1. Nb2FeO6 (P4_2/mnm, tetragonal): r²SCAN+U volume 12 Å³ per atom; vs measured: Nb2FeO6 (Pbcn): volume 11.47 Å³/atom (diffraction)
2. CuNi2(PO4)2 (P-1): r²SCAN+U volume 11 Å³ per atom
3. AuNbTa2 (Ama2, orthorhombic): DFT-r2SCAN volume 18 Å³ per atom
4. Fe2Li2Sb3O12 (P2, monoclinic): DFT-r2SCAN volume 11 Å³ per atom
5. Li2NaAs (Fm-3m, cubic): DFT-r2SCAN volume 16 Å³ per atom
6. PdCaBN (P4/nmm, tetragonal): DFT-r2SCAN volume 13 Å³ per atom
7. TaMg2N3 (P3_1, trigonal): DFT-r2SCAN volume 10 Å³ per atom
8. PtMg2O4 (Pbam, orthorhombic): DFT-r2SCAN volume 10 Å³ per atom
9. SnCoF6 (R-3, rhombohedral): DFT-PBE volume 15 Å³ per atom; vs measured: volume 13.65 Å³/atom (diffraction)
10. gamma-VH2 (Fm-3m, cubic): DFT-r2SCAN volume 6 Å³ per atom; vs measured: volume 6.49 Å³/atom (diffraction)
11. OsY6I10 (P-1, triclinic): r²SCAN+rVV10 volume 37 Å³ per atom
12. CuTe2I (P2_1/c, monoclinic): DFT-PBE volume 35 Å³ per atom; vs measured: volume 30.99 Å³/atom (diffraction)
13. NaLaMn2O6 (Imma): DFT-PBE volume 12 Å³ per atom
14. PbInBaH (P3m1, trigonal): DFT-r2SCAN volume 28 Å³ per atom
15. Ac2Ra3O6 (P-3m1, trigonal): DFT-r2SCAN volume 21 Å³ per atom
16. Hg4CsAs3 (P4/mmm, tetragonal): DFT-r2SCAN volume 28 Å³ per atom
17. Fe2Cl5 (C2/m, monoclinic): r²SCAN+rVV10 volume 22 Å³ per atom
18. BaNb2C6N6 (P6/mmm, hexagonal): DFT-r2SCAN volume 16 Å³ per atom
19. Zn6Cu11La2 (R-3m, rhombohedral): DFT-r2SCAN volume 15 Å³ per atom
20. ThNi2 (P6/mmm), no spin: DFT-r2SCAN volume 18 Å³ per atom; vs measured: ThNi2 (P6/mmm): volume 17.47 Å³/atom (diffraction)
21. IrPSe (Pmn2_1, orthorhombic): DFT-r2SCAN volume 17 Å³ per atom
22. Nb2PuO6 (Pmc2_1, orthorhombic): DFT-r2SCAN volume 14 Å³ per atom
23. Co6LiGe4P2 (P6/mmm, hexagonal): DFT-PBE volume 12 Å³ per atom
24. Pb3Ba (Pm-3m, cubic): DFT-r2SCAN volume 33 Å³ per atom
25. CdSO4 (Cmcm, orthorhombic): r²SCANh volume 13 Å³ per atom; vs measured: CdSO4 (Pmn21): volume 12.12 Å³/atom (diffraction)
26. Ni2SrF6 (Fm-3m, cubic): r²SCAN+U volume 14 Å³ per atom
27. V5C4 (I4/m, tetragonal): DFT-r2SCAN volume 10 Å³ per atom
28. SrCu2SnSe4 (Ama2): r²SCAN+rVV10 volume 25 Å³ per atom
29. Mn5P2Se2 (P-4m2, tetragonal): DFT-r2SCAN volume 21 Å³ per atom
30. SnCuNb (P6_3/mmc, hexagonal), nonmagnetic calculation: DFT-r2SCAN volume 17 Å³ per atom
31. CoO2 (Pa-3, cubic): r²SCAN+U volume 8 Å³ per atom; vs measured: CoO2 (Cm): volume 10.12 Å³/atom (diffraction)
32. Fe3KO5 (R32, rhombohedral): r²SCAN+U volume 12 Å³ per atom